DFT results

monoclinic Ga2S3 (Cc) was studied in HSE06@PBE, where its theoretical band gap equals 2.94 eV. Experiment gives it a band gap of 3.2 eV.

1T-SnSe2 (P-3m1) was studied in PBE+D3(BJ), where its theoretical band gap equals 0.33 eV. In experiments on it, the band gap is 1.0 eV (1T layered hexagonal (trigonal), optical absorption).

monoclinic WMoS₂Se₂ (Pm) was studied in PBE0@PBE, where its theoretical band gap equals 1.85 eV. When WMoS2Se2 (alloy, P63/mmc) is measured, the optical gap is 1.74 eV (nanostructure, UV-Vis absorbance).

Within DFT (PBE), rhombohedral LiBiSn₂O₆ (R3) is found to have a theoretical band gap of 1.90 eV.

InAlO3 (Cm) (+1% biaxial strain in the (010) plane) was studied in DFT (PBE), where its theoretical band gap equals 1.79 eV.

Ta3VO10 (Pm) was studied in HSE03, where its theoretical band gap equals 2.75 eV.

MoSiAs (P4/nmm) was studied in AM05, where its theoretical band gap equals 0.00 eV.

Within r2SCAN meta-GGA, monoclinic ZrS₂ (P2₁/c) is found to have a theoretical band gap of 0.89 eV. In the lab, ZrS2 (phase not stated) shows a band gap of 1.68 eV (indirect).